Computed values

## orthorhombic Ga1 In1 P1 Sb1 (space group Pmm2)
DFT (PBEsol) results
remark: doubtful: the pseudopotential, basis or grid may have caused an error; without LO-TO splitting
ω_max(Γ): 310 cm⁻¹

## tetragonal Al1 In4 P1 Sb4 (space group P4mm), at a pressure of 4 GPa
DFT (PBEsol) results
relative volume change: -11.28 %

## cubic In1 Pb1 (space group Pm-3m)
PET-OMat-S (machine-learned potential) results
ΔHf: 0.00 eV per atom
experiment: In1 Pb1 (alloy, Fm-3m): formation enthalpy 2.594 kJ/mol (315 K, liquid tin solution calorimetry)

## trigonal Cu2 In1 O4 Sc1 (space group P-3m1)
HSE03 results
calculated band-gap energy: 2.06 eV

## InPS2Te2 (space group C2), -3% biaxial strain in the (001) plane, other dimensions held
GW (G0W0 from PBE) results
calculated minimum direct band gap: 0.747 eV

## cubic C1 In1 (space group Fm-3m), in the InN lattice
DFT (PBE) results
density of states within about 0.2 eV of the Fermi energy: 0.484 states/eV per atom
Fermi-surface average of vF: 8.176 10⁵ m/s

## Li2Pd (space group P6/mmm)
PET-OMat-S (machine-learned potential) results
remark: without LO-TO splitting
ω_max(Γ): 469 cm⁻¹

## Co (space group Fm-3m)
DFT-LDA results
Debye temperature derived from elastic moduli: 541.2 K
experiment: Debye temperature 410 K (cubic)

## tetragonal Pb3 S1 Te2 (space group I4/mmm), in the Sn3STe2 lattice
r2SCAN meta-GGA results
calculated band-gap energy: 0.32 eV

## 3R-LaCuO2, ε_biax = -1.5% in the (0001) plane
HSE06+D3(BJ) results
calculated band-gap energy: 4.01 eV

## forsterite (Mg2SiO4) (space group Pnma), +1.6% uniaxial strain along [100]
HSE06@PBE results
calculated minimum direct band gap: 6.704 eV
experiment: unstrained Mg2SiO4 (forsterite, Pnma): band gap 8.7 eV (300 K, normal-incidence specular reflectance)

## rhombohedral Bi1 Cu1 F4 (space group R-3m)
MS2 results
calculated minimum direct band gap: 0.855 eV

## Al1 Ga1 Mn1 S4, ultrathin sheet, in the MnGaAlSe4 lattice
DFT (PBE) results
average nearest-neighbor distance ⟨dNN⟩: 2.354 angstrom
separation of the outermost nuclei along the surface normal: 8.764 angstrom
mean radius of the first coordination shell around the sulfur site: 2.406 angstrom

## orthorhombic Ge1 O4 Si1 (space group Cmmm), under uniaxial strain of +3% in the [010] direction
rigid-ion Morse (force field) results
atomic volume: 9.0 Å3/atom

## monoclinic Ge1 O8 Sn3 (space group C2/m), under uniaxial strain of -0.8% in the [010] direction
DFT (PBE) results
mh* (harmonic average over directions): 1.551 m0

## orthorhombic B3 C2 Co3 Re2 (space group Imm2)
DFT (PBE) results
net magnetization: 0.00 Bohr magnetons per atom

## rhombohedral Al1 O3 Ti1 (space group R3c)
DFT-LDA results
density of states within about 0.4 eV of the Fermi energy: 0.498 states/eV per atom
spin polarisation in the vicinity of the Fermi level: 85.32 %
largest atomic spin magnetic moment: 1.014 Bohr magnetons

## MgScAlO4 (space group R3m), +0.8% uniaxial strain along [11-20]
SevenNet-l3i5 (machine-learned potential) results
atomic volume: 11.1 Å3/atom

## trigonal Cd5 Hg1 S6 (space group P3m1)
Stillinger-Weber (force field) results
atomic volume: 24.9 Å3/atom

## cubic SrTiO3, ε_biax = -3% in the (111) plane
rigid-ion Morse (force field) results
lowest optical phonon frequency at Γ (imaginary shown as negative): 163.4 cm⁻¹

## NbMnCoAl (space group F-43m)
SevenNet-l3i5 (machine-learned potential) results
ΔHf: -0.35 eV per atom

## trigonal In4 S1 Se2 Te1 (space group P3m1)
PET-MAD-S 1.6+D3(BJ) (machine-learned potential) results
atomic volume: 29.8 Å3/atom

## rhombohedral Al2 Cl1 P1 (space group R-3m)
PET-OMAD-S (machine-learned potential) results
remark: without LO-TO splitting
ω_max(Γ): 303 cm⁻¹

## As2O2BrI (space group P4mm)
B3LYP results
calculated minimum direct band gap: 2.369 eV

## cubic C1 N3 Ti4 (space group Pm-3m), at a pressure of 10 GPa
DFT (PBEsol) results
remark: without LO-TO splitting
ω_max(Γ): 654 cm⁻¹

## monoclinic Nb1 Se5 Ta1 (space group Cm), +3% [001] uniaxial strain, lateral dimensions fixed
DFT (PBE) results
calculated band-gap energy: 0.49 eV

## monoclinic Ge1 O4 Sn1 (space group P21/c), ε_biax = +0.5% in the (001) plane
rigid-ion Morse (force field) results
atomic volume: 10.7 Å3/atom

## tetragonal Mo6 Ta1 Ti1 (space group P4/mmm)
SevenNet-l3i5 (machine-learned potential) results
lowest optical phonon frequency at Γ (imaginary shown as negative): 109.5 cm⁻¹

## hexagonal MoTe2, ε_biax = +4.5% in the (0001) plane
DFT-LDA results
E_strain: 45.39 meV per atom
average in-plane stress (tensile positive): 6.394 GPa

## triclinic Al1 As6 Ga3 In2 (space group P1)
r2SCAN meta-GGA results
mh* (harmonic average over directions): 0.136 m0

## InGaAlAs3 (space group P3m1), on the lattice of InGaAlSb3
PET-MAD-S 1.6 (machine-learned potential) results
GH: 26.58 GPa
polycrystalline Young's modulus (Hill): 55.59 GPa
elastic stiffness constant C11: 56.63 GPa
elastic stiffness constant C12: 3.63 GPa
elastic stiffness constant C13: 0.26 GPa
elastic stiffness constant C33: 62.05 GPa

## Bi2FeAlO6 (space group R-3), -1% biaxial strain in the (0001) plane
DFT (PBEsol) results
largest atomic spin magnetic moment: 3.942 Bohr magnetons